Computed values

DFT-LDA predicts that a neutral Zn-on-Mg antisite (next to 8 Mg and 4 Zn) in Mg5ZnIn2 (C2/m) (32-atom cell) has an electronic DOS in a window of about ±0.4 eV centered on the Fermi energy of 0.369 states/eV per atom.
r²SCAN+rVV10 predicts that Ti<sub>3</sub>B<sub>4</sub> (Immm, #71) has an electronic DOS in a window of about ±0.2 eV centered on the Fermi energy of 0.310 states/eV per atom.
DFT (PBEsol) predicts that the (001) facet of PdCuSn (I4/mmm, #139) (13.5 Å thick film) has a work function φ of 4.61 eV.
DFT (PBEsol) gives Pd substituting for Rh (site 1 of 3) in Zr3MoRh2 (P-3m1) (1 in 12) an electronic DOS in a window of about ±0.4 eV centered on the Fermi energy of 0.603 states/eV per atom.
DFT (PBEsol) gives ZnInAsSe (R3m, #160) a min. optical phonon freq. at Γ (imag. as negative) of 44.65 cm^-1.
TASK predicts that a sheet of SbSeCl (R-3m) (5 layers) has a m<sub>e</sub>* of 0.23 m0.
HSE06 hybrid DFT predicts that a neutral Ga vacancy (next to 2 Ni) in CaNiGa4 (Pmma) (24-atom cell) has an electronic DOS in a window of about ±0.4 eV centered on the Fermi energy of 0.219 states/eV per atom.
MS-B86bl predicts that the (110) facet of ordered Hg<sub>0.5</sub>Zn<sub>0.5</sub>Te (I-42d, #122) (8.9 Å thick film) has an IP of 5.00 eV.
r2SCAN meta-GGA predicts that In-site Al (next to 2 S and 2 Se) in AgIn<sub>5</sub>S<sub>4</sub>Se<sub>4</sub> (P-42m, #111) (1/10 substitution) has a substitution energy of -0.93 eV.
r2SCAN meta-GGA gives Sc-site Hf in Sc<sub>2</sub>IrAl (Fm-3m, #225) (1/16 substitution) an a-axis lattice constant of 6.577 Å, an average distance from the impurity site to the 8 nearest atoms of 2.813 Å and a volumetric strain based on volume per atom of 0.342 %.
DFT (PBEsol) gives In-site Mg (6-fold site) in In<sub>7</sub>Sn<sub>3</sub> (P6<sub>3</sub>mc, #186) (1/28 substitution) (remark: doubtful: the cells may differ in a second way, such as a distortion that only some of them made, so their differences needn't come from the stated change) an average distance from the impurity site to the 6 nearest atoms of 3.109 Å.
rVV10 predicts that a nanosheet of MgSn<sub>2</sub>O<sub>3</sub> (Pmmn, #59) (layer number N = 1) has an IP of 5.37 eV.
r²SCAN+rVV10 predicts that P-site Si in CsPO<sub>2</sub>H<sub>2</sub> (Pnma, #62) (1/8 substitution) has a substitution energy of 2.26 eV.
optPBE-vdW predicts that Se-site Bi (site 1 of 3) in Be<sub>2</sub>Zn<sub>5</sub>S<sub>4</sub>Se<sub>3</sub> (R3m, #160) (1/9 substitution) (remark: doubtful: the moment doesn't fit the electron count, so bands are partly filled on this k-mesh) has a computed max. energy gap near E<sub>F</sub> of 0.704 eV and a computed gap between the highest occupied and lowest unoccupied levels of 0.000 eV.
HSE03 predicts that the (11-20) facet of AgTlO<sub>2</sub> (R-3m, #166) (12.0 Å thick film) (remark: doubtful: it includes the strain energy of another functional's geometry) has a surface energy σ of 0.51 J/m^2.
RS-DDH predicts that S-site Te (site 2 of 2) in silicon disulfide (SiS<sub>2</sub>) (P2<sub>1</sub>/c, #14) (1/24 substitution) has a computed max. energy gap near E<sub>F</sub> of 3.967 eV and a computed gap between the highest occupied and lowest unoccupied levels of 3.967 eV.
TM predicts that MgCd3Cu6Si2 (P3m1) (remark: doubtful: it includes the strain energy of another functional's geometry) has an enthalpy of mixing ΔH<sub>mix</sub> from the P63/mmc end members Mg<sub>2</sub>Cu<sub>3</sub>Si and Cd<sub>2</sub>Cu<sub>3</sub>Si of -5.895 meV per atom.
HSE06+D3(BJ) gives ordered HfSe<sub>1.75</sub>S<sub>0.25</sub> (Pm, #6) a V/N of 23.7 Å^3/atom.
optPBE-vdW predicts that LaB<sub>7</sub>C (P-6m2, #187) has a V/N of 14.7 Å^3/atom.
r2SCAN meta-GGA predicts that Ni substituting for Ru (next to 1 Ag, 7 Al, 2 Co and 4 Ru) in Ru3CoAgAl5 (Cm) (1 in 9) has an electronic DOS in a window of about ±0.4 eV centered on the Fermi energy of 0.407 states/eV per atom, a spin polarization near the Fermi level of -18.79 %, a total magnetic moment per cell of 7.478 μB and a highest spin magnetic moment among all atomic sites of 2.034 μB.
rVV10 predicts that a neutral Hf interstitial in Hf4SSeTe6 (Pm) (24-atom cell) has an electronic DOS in a window of about ±0.4 eV centered on the Fermi energy of 0.538 states/eV per atom.
HSE06 hybrid DFT gives monazite-type strontium selenate an a-axis lattice constant of 6.910 Å, a lattice constant b of 7.390 Å, a c of 8.674 Å and a lattice parameter β (conventional cell) of 126.7 °. In the lab, it shows b = 7.34 Å (single crystal, single-crystal X-ray diffraction, on the paper's own axes).
DFT-LDA gives the neutral Te vacancy in a sheet of WSTe (48 atoms per supercell) (remark: doubtful) an IP of 5.99 eV.
HSE06 hybrid DFT predicts that Fe-site Co (12-fold site) in Fe<sub>5</sub>GaP (P4/mmm, #123) (1/20 substitution) has an electronic DOS in a window of about ±0.4 eV centered on the Fermi energy of 0.349 states/eV per atom, a spin polarization near the Fermi level of -16.95 %, a total magnetic moment per cell of 58.25 μB and a highest spin magnetic moment among all atomic sites of 3.116 μB.
HSE06 hybrid DFT predicts that the (100) facet of Ba<sub>3</sub>Al<sub>2</sub>Sn<sub>2</sub> (Immm, #71) (6.9 Å thick film) has an electronic DOS in a window of about ±0.2 eV centered on the Fermi energy of 0.634 states/eV per atom.
PET-OMat-S (machine-learned potential) gives Se-site Bi (site 2 of 3) in Ta<sub>2</sub>PdSe<sub>6</sub> (C2/m, #12) (1/18 substitution) (remark: doubtful: it includes the strain energy of another functional's geometry) a substitution energy of 1.69 eV.
DFT (PBEsol) gives Nb4BC (Fdd2) a formation energy per atom of -0.42 eV atom⁻¹.
HSE06 hybrid DFT predicts that the (110) facet of Mn<sub>2</sub>FeGe (F-43m, #216) (4.0 Å thick film) (remark: doubtful) has a work function φ of 4.08 eV.
r2SCAN meta-GGA predicts that the (10-10) facet of Zr<sub>2</sub>Co<sub>3</sub>Al (P6<sub>3</sub>/mmc, #194) (4.4 Å thick film) has a net magnetic moment μ of 0.49 μ_B/atom.
r²SCAN+D3(BJ) predicts that Se-site O in skippenite (Bi<sub>2</sub>Se<sub>2</sub>Te) (1/14 substitution) has an a-axis lattice constant of 4.206 Å, an average distance from the impurity site to the 3 nearest atoms of 2.306 Å and a volumetric strain based on volume per atom of -1.338 %.
vdW-DF2 predicts that Sc<sub>3</sub>NiAl<sub>3</sub>Si<sub>2</sub> (P-62m, #189) (remark: doubtful: it includes the strain energy of another functional's geometry) has a formation energy per atom of -0.63 eV atom⁻¹.
DFT (PBEsol) gives the (001) surface of Ba3GeO (Pnma) (14.9 Å film) an IP of 1.76 eV.